Calculations on tetragonal AgHg2BTe4 [I-4, No. 82] with DFT (PBEsol) yield an arithmetic mean of the Voigt and Reuss shear moduli of 17.60 GPa, a Young's modulus E in the Hill approximation of 47.41 GPa, a c11 of 67.83 GPa, a c12 of 42.99 GPa, a c13 of 44.91 GPa and a c33 of 64.03 GPa. Calculations on tetragonal YRh2GeAs [I4mm, No. 107] with MACE-MPA-0 (machine-learned potential) yield an arithmetic mean of the Voigt and Reuss shear moduli of 42.55 GPa, a Young's modulus E in the Hill approximation of 114.6 GPa, a c11 of 195.4 GPa, a c12 of 76.46 GPa, a c13 of 97.54 GPa and a c33 of 185.1 GPa. With PET-OMAD-S (machine-learned potential), we obtain for hexagonal InScAu2Si2 [P-6m2, No. 187] an arithmetic mean of the Voigt and Reuss shear moduli of 47.18 GPa, a Young's modulus E in the Hill approximation of 122.2 GPa, a c11 of 196.5 GPa, a c12 of 93.76 GPa, a c13 of 47.96 GPa and a c33 of 145.2 GPa. With SevenNet-l3i5 (machine-learned potential), we obtain for trigonal BAl3P3As [P3m1, No. 156] an arithmetic mean of the Voigt and Reuss shear moduli of 19.05 GPa, a Young's modulus E in the Hill approximation of 52.94 GPa, a c11 of 95.98 GPa, a c12 of 76.30 GPa, a c13 of 47.75 GPa and a c33 of 195.4 GPa. Calculations on monoclinic ordered GaSbSe0.5S0.5Te2 [P2/m, No. 10] with rVV10 yield an arithmetic mean of the Voigt and Reuss shear moduli of 13.85 GPa, a Young's modulus E in the Hill approximation of 36.67 GPa and a Voigt-Reuss-Hill Poisson ratio ν_VRH of 0.324. Calculations on orthorhombic Ba2FeO3 [Immm, No. 71] with PET-OMat-S (machine-learned potential) yield an arithmetic mean of the Voigt and Reuss shear moduli of 36.53 GPa, a Young's modulus E in the Hill approximation of 94.08 GPa, a Voigt-Reuss-Hill Poisson ratio ν_VRH of 0.288, a v_L (polycrystal) of 4.617 km s⁻¹, an aggregate shear-wave velocity V_S of 2.520 km s⁻¹ and a θ_D from elastic constants of 318.0 K. Calculations on monoclinic ordered Ta0.25Nb0.75As [C2, No. 5] with PET-OMAD-S (machine-learned potential) yield an arithmetic mean of the Voigt and Reuss shear moduli of 78.93 GPa, a Young's modulus E in the Hill approximation of 203.5 GPa, a largest normal-mode wavenumber at the simulation cell's Brillouin-zone center of 283.7 1/cm, a NbAs–TaAs mixing energy (I41md endmembers as reference) of -1.960 meV atom⁻¹, a Voigt-Reuss-Hill Poisson ratio ν_VRH of 0.289 and a v_L (polycrystal) of 5.383 km s⁻¹. Calculations on rhombohedral KScSeTe [R3m, No. 160] with MACE-MPA-0 (machine-learned potential) yield an arithmetic mean of the Voigt and Reuss shear moduli of 20.94 GPa, a Young's modulus E in the Hill approximation of 52.14 GPa, a c11 of 65.76 GPa, a c12 of 17.47 GPa, a c13 of 19.22 GPa and a c33 of 63.70 GPa. With MACE-MPA-0 (machine-learned potential), we obtain for tetragonal Ag3TiAl4 [P4/mmm, No. 123] an arithmetic mean of the Voigt and Reuss shear moduli of 25.33 GPa, a Young's modulus E in the Hill approximation of 69.60 GPa, a c11 of 165.0 GPa, a c12 of 53.45 GPa, a c13 of 69.55 GPa and a c33 of 118.5 GPa. With PET-MAD-S 1.6 (machine-learned potential), we obtain for HgZn4STe4 [R3m] an arithmetic mean of the Voigt and Reuss shear moduli of 21.44 GPa, a Young's modulus E in the Hill approximation of 55.99 GPa, a c11 of 77.64 GPa, a c12 of 31.23 GPa, a c13 of 30.37 GPa and a c33 of 93.94 GPa. With DFT (PBEsol), we obtain for tetragonal Ti4RuPd [P4/mmm, No. 123] an arithmetic mean of the Voigt and Reuss shear moduli of 81.48 GPa, a Young's modulus E in the Hill approximation of 210.3 GPa, a c11 of 291.5 GPa, a c12 of 104.7 GPa, a c13 of 123.8 GPa and a c33 of 224.3 GPa. Calculations on trigonal KCdBiCl6 [P312, No. 149] with DFT (PBEsol) yield an arithmetic mean of the Voigt and Reuss shear moduli of 5.63 GPa, a Young's modulus E in the Hill approximation of 14.93 GPa, a c11 of 30.81 GPa, a c12 of 17.66 GPa and a c13 of 10.09 GPa. With DFT (PBEsol), we obtain for tetragonal YSc5Al4 [P4/mmm, No. 123] an arithmetic mean of the Voigt and Reuss shear moduli of 38.42 GPa, a Young's modulus E in the Hill approximation of 97.42 GPa, a c11 of 89.93 GPa, a c12 of 58.72 GPa, a c13 of 61.59 GPa and a c33 of 85.81 GPa. Calculations on orthorhombic TiAl3 [Pmmm, No. 47] with PET-OMAD-S (machine-learned potential) yield an arithmetic mean of the Voigt and Reuss shear moduli of 56.10 GPa, a Young's modulus E in the Hill approximation of 140.7 GPa, a Voigt-Reuss-Hill Poisson ratio ν_VRH of 0.254, a v_L (polycrystal) of 7.107 km s⁻¹, an aggregate shear-wave velocity V_S of 4.079 km s⁻¹ and a θ_D from elastic constants of 536.9 K. As measured, TiAl3 (D0_22, I4/mmm) has a Young's modulus of 215.7 GPa. As measured, TiAl3 (tI8, I4/mmm) has a shear modulus of 93 GPa (polycrystal, average of single-crystal constants). As measured, TiAl3 (I4/mmm) has a Poisson's ratio of 0.196 (ultrasonic pulse echo) and a Debye temperature of 681 K (single crystal, 295 K, from elastic constants, ultrasonic velocities). Calculations on Al2SSe2 [C2/m] with PET-OMAD-S+D3(BJ) (machine-learned potential) yield an arithmetic mean of the Voigt and Reuss shear moduli of 23.16 GPa, a Young's modulus E in the Hill approximation of 57.31 GPa, an energy relative to the Imm2 phase of -13.24 meV atom⁻¹ and a Voigt-Reuss-Hill Poisson ratio ν_VRH of 0.237. With r2SCAN meta-GGA, we obtain for α-quartz SiO2 (at 3 GPa) an arithmetic mean of the Voigt and Reuss shear moduli of 44.96 GPa, a Young's modulus E in the Hill approximation of 105.5 GPa, a c11 of 95.65 GPa, a c12 of 27.44 GPa and a c13 of 26.74 GPa. When SiO2 (P3221) at ambient pressure is measured, the C11 is 86.8 GPa (296 K, ultrasonic pulse-echo). When SiO2 (quartz, P3121) at ambient pressure is measured, the shear modulus is 45 GPa (isotropic polycrystalline average), the Young's modulus is 76 GPa (single crystal, whisker, along whisker axis) and the C12 is 6.99 GPa (single crystal, constant electric field). When SiO2 (α-quartz, P3121) at ambient pressure is measured, the C13 is 11.9 GPa (298 K, constant electric field).